First-principles data

Task: estimate the DFT (r2SCAN) result for CsCu(BF$_4$)F$_2$ in Cmcm, no. 63.
Answer: volume 16.5 Å3/atom

Q: What does r2SCAN+rVV10 give for Rb$_2$Pt$_3$O$_4$ in R-3m, no. 166?
A: The density ρ is 7.87 g/cm^3, the E$_{compound}$ − E$_{competing}$ phases is 146 meV/atom and the E$_{coh}$ is 4.30 eV atom⁻¹.

Q: What does DFT (r2SCAN) give for Ta$_4$Mo$_5$ in P-3m1, no. 164?
A: The magnetic moment per atom is 0.00 μB per atom.

Q: What does DFT-PBE give for NaErO2 in C2/c (remark: 4f moments left out)?
A: The magnetic moment per atom is 0.00 μB per atom.

Task: estimate the hybrid DFT (HSE06) result for FeSc$_4$Al$_3$O$_{12}$ in P-6m2, no. 187.
Answer: maximum local magnetic moment 3.81 μB and magnetic polarization J 0.00 T

Task: estimate the r2SCAN+rVV10 result for alpha-Se$_2$Br$_2$.
Answer: magnetic moment per atom 0.00 μB per atom

Q: What does DFT (r2SCAN) give for LaBiMn2O6 in R32?
A: The volume is 11.9 Å3/atom.

Task: estimate the hybrid DFT (HSE06) result for AgTaS$_3$ in Cmcm, no. 63.
Answer: calculated smallest valence-to-conduction band separation at the same k-point 0.89 eV, density ρ 6.84 g/cm^3 and E$_{compound}$ − E$_{competing}$ phases 19 meV/atom
In experiments on AgTaS3 (phase not stated), the density is 6.82 g/cm³ (orthorhombic, layered).

Task: estimate the DFT (r2SCAN) result for NiHfS$_2$ in P6$_3$mc, no. 186.
Answer: E$_{form}$ -1.31 eV atom⁻¹

Task: estimate the r2SCAN+U result for RbMn2Cl5 in P6/mmm.
Answer: magnetic moment per atom 0.00 μB per atom

Q: What does r2SCAN+U+rVV10 give for Cs$_2$MoCl$_4$ in P4/mmm, no. 123?
A: The calculated energy gap is 3.61 eV.

Q: What does r2SCAN+U give for Mg2(PO4)F in I41/amd?
A: The E$_{form}$ is -3.12 eV atom⁻¹.

Q: What does DFT (r2SCAN) give for CaMgTl$_2$ in Fm-3m, no. 225?
A: The E$_{form}$ is -0.33 eV atom⁻¹.

Task: estimate the r2SCAN+rVV10 result for CsKBe$_2$O$_3$ in C2/m, no. 12.
Answer: E$_{form}$ -2.30 eV atom⁻¹

Q: What does DFT (r2SCAN) give for LiGaSiO4 in I212121?
A: The calculated smallest valence-to-conduction band separation at the same k-point is 4.66 eV.

Task: estimate the HSEsol result for Li2CaGeO4 in I-42m.
Answer: volume 10.5 Å3/atom
In experiments on it, the volume is 10.89 Å³/atom (diffraction).